Compound; Space group; Method; Volume [Å³/atom]; measured
ZnNaSb; P4/nmm, tetragonal; PBEsol; 24; volume 24.61 Å³/atom (diffraction)